Yb2Au (Pnma): calculated and measured properties

Volume: measured: 27.98 Å³/atom (diffraction) | calculated: r2SCAN 26.52 Å³/atom